Computed values

Task: estimate the r2SCAN result for Co3O4 in Fd-3m, No. 227.
Answer: incompressibility 230 GPa
Measurements on Co3O4 (Fd-3m) find a bulk modulus of 190 GPa.

Q: What does r2SCAN give for Ti5TaC5 in Cm, No. 8?
A: The shear modulus is 175 GPa and the elastic modulus is 416 GPa.